Calculated properties

At the DD-RSH-CAM level, VNa3B6O13 (No. 19) (at the r²SCAN equilibrium geometry) shows a theoretical band-gap energy of 8.07 eV.

According to r2SCAN0, CdI2-type TiCl2 (remark: in its own antiferromagnetic order) has a magnetic moment of 0.00 Bohr magnetons per atom.

At the HSE06+D3 level, ZrRb2F6 (No. 164) shows a theoretical lowest direct bandgap of 9.25 eV.

At the PBE level, TlBiTe2 (R-3m) shows a lattice constant a of 4.585 Å and a c of 23.926 Å. In experiments on TlBiTe2 (R-3m), a = 4.526, c = 23.116 Å (CsCl2I type).

According to r²SCAN, B4C (No. 8) has a speed of sound (shear) of 9.15 km/s and a θ_D of 1545 K. In experiments on B4C (R-3m), the transverse speed of sound is 8540 m/s, or 8.54 km/s (300 K). In experiments on B4C (rhombohedral, R-3m), the Debye temperature is 1300 K.

At the r2SCAN+D4 level, zincblende MgS shows an average volume per atom of 22.5 Å³ per atom. As measured, MgS (Fm-3m) has a volume of 17.61 Å³/atom (diffraction).

At the revPBE level, LuMnO3 (P63cm) shows a theoretical band-gap energy of 0.60 eV. When it is measured, the band gap is 1.1 eV (single crystal, onset of optical conductivity).

According to revTPSS, Reuss's bound, as under hydrostatic pressure, Ba2YCu4O8 (Cmmm) has a compression modulus of 120 GPa. Experiment gives it a bulk modulus of 112 GPa (124, 301 K, high-pressure x-ray diffraction).

According to BLYP, Mo3Ni2O8 (No. 186) has a theoretical band-gap energy of 0.39 eV. Experimentally, it has a band gap of 1.7 eV (polar hexagonal A2Mo3O8 (kamiokite type), single crystal, optical transmittance).

According to PBE, Ga2Y (No. 191) has a lattice constant a of 4.221 Å and a c of 4.110 Å. Measurements on it find a = 4.197, c = 4.094 Å (polycrystal, powder X-ray diffraction).

At the vdW-DF2 level, CaGeO3 perovskite (No. 62) shows a compression modulus of 142 GPa. In experiments on CaGeO3 (Pnma), the bulk modulus is 198 GPa (perovskite).

According to r²SCAN, Rb4Ge(P2S6)2 (C2/c) has a formation enthalpy of -0.80 eV per atom.

At the rev-vdW-DF2 level, AgGdGe (No. 189) shows an average volume per atom of 21.0 Å³ per atom. In the lab, it shows a volume of 20.92 Å³/atom (diffraction).

At the r²SCAN level, ZnCo2O4 (Fd-3m) shows a lattice constant a of 8.067 Å. Measurements on it find a = 8.11 Å (spinel structure).

At the B3LYP level, CsIO3 (No. 160) (at the r²SCAN equilibrium geometry) shows a theoretical band-gap energy of 4.69 eV. Measurements on it find a band gap of 4.2 eV (powder).

According to SCAN, δ3-MoN has a site-resolved spin magnetic moment of Mo of 0.00 μB.